Within HSE06@PBE, Cs2PtCl6 (cesium hexachloroplatinate) [Fm-3m] is found to have a calculated widest gap near the Fermi level of 3.454 eV and a calculated gap between filled and empty levels of 3.454 eV. When it is measured, the optical gap is 2.16 eV (powder). A two-dimensional crystal of ordered AlSe0.5S0.5 [R3m] (2 ML) was studied in MS2, where its electron affinity equals 4.1 eV. Substitutional silicon on the gallium site (site 1 of 2) in ordered Ga0.75Al0.25As [P-4m2] (1-in-12 doping, with +1% equibiaxial strain parallel to (001)) was studied in PET-OMat-S (machine-learned potential), where its substitution energy equals 0.9 eV. A neutral Al-on-Sb antisite in GaAl2As2Sb [P3m1] (24-atom cell) was studied in DFT (r2SCAN), where its calculated gap between filled and empty levels equals 0.000 eV. low quartz (silica) was studied in DFT (PBE), where its lattice constant a equals 5.022 Å, its lattice constant c equals 5.511 Å, its density equals 2.487 g/cm³, its mean distance to the nearest neighbour equals 1.626 Å and its shortest distance between two atoms equals 1.626 Å. When it is measured, a = 4.913, c = 5.405 Å (α-quartz) and the density is 2.65 g/cm³ (α-quartz (low quartz)). A neutral vacancy on the selenium sublattice (site 2 of 7) in Cd1 Mg5 Se7 Zn1 [Imm2] (28-atom supercell, elemental reference states) was studied in PET-MAD-S 1.6 (machine-learned potential), where its formation energy equals 3.5 eV. Within PET-MAD-S 1.6 (machine-learned potential), ordered Cs0.5Rb0.5BaI3 [Pmn2_1] is found to have a transverse speed of sound in a polycrystal of 1.181 km/s and an elastic Debye temperature of 107.4 K. The (0 0 1) surface plane of trirutile-type magnesium tantalate (film thickness 9.3 Å) was studied in DFT (PBE), where its surface energy equals 1.8 J/m2. Within DFT (LDA), substitutional indium on the cadmium site in rocksalt cadmium oxide (12.5% In doping) is found to have a density of states within about 0.4 eV of the Fermi level of 0.064 states/eV per atom. Within DFT (PBEsol), Al2BN3 [Cmc21] is found to have a mean electronic relative permittivity of 4.763 and a long-wavelength refractive index (mean over directions) of 2.182. Within DFT (r2SCAN), the (11-20) surface plane of Ba2N (dibarium nitride) [R-3m] (film thickness 3.9 Å) is found to have a density of states within about 0.2 eV of the Fermi level of 0.526 states/eV per atom. Within DFT (PBE), a two-dimensional crystal of I6 Na2 Re1 [R-3] (1L) (remark: doubtful: it includes the strain energy of another functional's geometry) is found to have a formation energy of -0.7 eV/atom. Within optB88-vdW, a neutral In-on-Sb antisite (site 4 of 4) in In3GaSb4 [R3m] (32-atom cell, from the pure elements) (remark: doubtful: it includes the strain energy of another functional's geometry) is found to have a formation energy of 1.1 eV. The (100) surface of Pt2Mo-type VNi2 [Immm] (3.8 Å film) was studied in DFT (LDA) (remark: doubtful: it includes the strain energy of another functional's geometry), where its surface energy equals 3.2 J/m2. Within LAK, a neutral vacancy on the palladium sublattice in Ge2 Pd2 Sr1 [I4/mmm] (25 atoms per supercell) is found to have a density of states within about 0.4 eV of the Fermi level of 0.514 states/eV per atom. The (11-20) surface plane of Co1 Pd1 [R-3m] (film thickness 9.2 Å) was studied in DFT (LDA) (remark: doubtful: it includes the strain energy of another functional's geometry), where its surface energy equals 2.4 J/m2. The (11-20) surface plane of Ag1 Cr1 Te2 [R3m] (film thickness 6.2 Å) was studied in DFT (PBE), where its work function equals 4.9 eV. BeBr2 [P3121] was studied in DFT (PBE), where its lattice constant a equals 6.248 Å and its lattice constant c equals 7.110 Å. Within DFT (PBEsol), GaSb [I-4m2] (under +3% of biaxial strain in the (001) plane) is found to have a lattice constant a of 4.452 Å and a lattice constant c of 5.935 Å. ordered Cs0.75K0.25NaSe [P-43m] was studied in PBEsol+D3, where its formation energy equals -1.1 eV/atom. Within DFT (r2SCAN), the (0 1 0) surface plane of ordered Hf0.8Zr0.2N [Immm] (film thickness 6.8 Å) is found to have a density of states within about 0.2 eV of the Fermi level of 0.354 states/eV per atom. A neutral aluminum antisite on the phosphorus site (next to 4 Al and 2 Ga) in ordered Al0.5Ga0.5P [P4/mmm] (32 atoms per supercell) was studied in DFT (PBE), where its density of states within about 0.4 eV of the Fermi level equals 0.351 states/eV per atom. The (1 0 0) surface plane of LaCuOSe (lanthanum copper oxyselenide) [P4/nmm] (film thickness 8.0 Å) was studied in HSE03, where its ionization energy equals 4.1 eV. The (0 0 1) surface plane of Mg2 Zn1 [C2/c] (film thickness 10.0 Å) was studied in DFT (LDA), where its density of states within about 0.2 eV of the Fermi level equals 0.328 states/eV per atom.